C15 ZrFe2 (Fd-3m): theory against experiment

Longitudinal speed of sound. Measurements give 5.67 km/s (on a polycrystal) and 5.674 km/s (polycrystal, 99.1% dense, ultrasonic). Calculations give 5.73 km/s with r2SCAN, 5.333 km/s with SevenNet-0 (machine-learned potential), 5.808 km/s with PBEsol and 6.481 km/s with EAM (force field).

Net moment. Experiment gives 1.04 μB (saturation moment per atom, cubic Laves, polycrystal, 4.2 K, saturation magnetization), 1.05 μB/atom (at 4.2 K) and 1.07 μB (saturation moment per atom, C15). Calculations give 1.315 μB/atom with HISS, 1.31 μB/atom with HSE06+D3, 0.973 μB/atom with PBEsol, 1.303 μB/atom with PBE0, 1.115 μB/atom with SCAN, 1.127 μB/atom with r²SCAN+rVV10, 1.08 μB/atom with BEEF-vdW, 1.33 μB/atom with HSE06, 1.125 μB/atom with r²SCAN+SOC, 0.792 μB/atom with LDA, 1.187 μB/atom with r2SCAN, 1.053 μB/atom with revPBE, 1.297 μB/atom with r²SCANh and 0.996 μB/atom with PBE.

Lattice constant a. In the lab it is 7.05 Å (C15). Calculations give 6.955 Å with PBE+D3, 6.978 Å with MS2, 7.23 Å with HSE06, 7.075 Å with r²SCAN+rVV10, 6.792 Å with LDA, 6.921 Å with PBEsol, 7.091 Å with r2SCAN, 7.003 Å with optB88-vdW, 7.057 Å with rVV10, 6.954 Å with revTPSS, 6.97 Å with optB86b-vdW, 7.258 Å with r²SCAN0, 7.026 Å with PBE and 7.219 Å with PBE0.